{"compound": "spinel magnesium scandium sulfide", "system": "started as I-42d", "method": "LDA", "formation energy [eV per atom]": -1.95}
{"compound": "Ag2SiO3", "space_group": "Cmcm", "method": "PBEsol", "volume per atom [Å3/atom]": 14.2, "experiment": "Ag2SiO3 (P212121): volume = 13.35 Å³/atom (diffraction)"}
{"compound": "SrMg₂N₂", "space_group": "P4mm, No. 99", "method": "AM05", "remark": "without LO-TO splitting", "top zone-centre optical mode [cm-1]": 605}
{"compound": "zinc(II) selenide", "space_group": "P6₃mc, No. 186", "system": "on the lattice of ZnS", "method": "r2SCAN", "calculated smallest valence-to-conduction band gap at the same k-point [eV]": 2.557, "experiment": "unstrained ZnSe (zincblende, F-43m): band gap = 2.7 eV (298 K)"}